Calculations on hexagonal SeTeW [P63mc, no. 186] with r²SCAN (remark: doubtful: it includes the strain energy of another functional's geometry) yield a heat of formation of -0.3 eV per atom.

With PBE+D3(BJ), we obtain for rhombohedral MoReS4 [R3m, no. 160] a N(E) within ~0.2 eV of EF of 0.637 states/eV per atom.

Calculations on monoclinic O8Ti3W [C2/m, no. 12] (under biaxial strain of +2% in the (001) plane) with TPSS yield a N(E) within ~0.4 eV of EF of 0.492 states/eV per atom.

Calculations on Cu3Au-type HfRh3 with AM05 yield a cell volume per atom of 15 Å^3/atom. Experiment gives it a volume of 14.96 Å³/atom (diffraction).

Calculations on monoclinic O7Sc2Ti2 [C2/m, no. 12] with GGA-PBEsol yield a lattice parameter a of 6.340 Å, a unit-cell edge length b of 8.863 Å, a c-axis length of 5.166 Å, a density of 3.460 g/cm³, an avg. NN distance rNN of 1.872 Å and a cell angle beta (conventional cell) of 100.2 deg.

With PET-MAD-S 1.6 (machine-learned potential), we obtain for CdAs [Fm-3m] a ΔE (vs. Pbca phase) of 235.7 meV per atom.

Calculations on a nanosheet of ordered WS1.5Se0.5 (uniaxially strained in-plane by +0.5%, normal to a shortest lattice vector) with optB88-vdW (remark: doubtful) yield an E_vac − E_VBM of 5.5 eV.

With LDA, we obtain for Mg4HgTe5 [Imm2] (remark: doubtful: the cell isn't fully relaxed) a Hill-averaged shear modulus GH of 13.09 GPa, an aggregate Young's modulus Y (VRH) of 35.26 GPa, a Poisson's ratio (Voigt–Reuss–Hill average) of 0.347, a polycrystalline P-wave velocity of 3.459 km/s and a polycrystalline shear wave velocity of 1.673 km/s.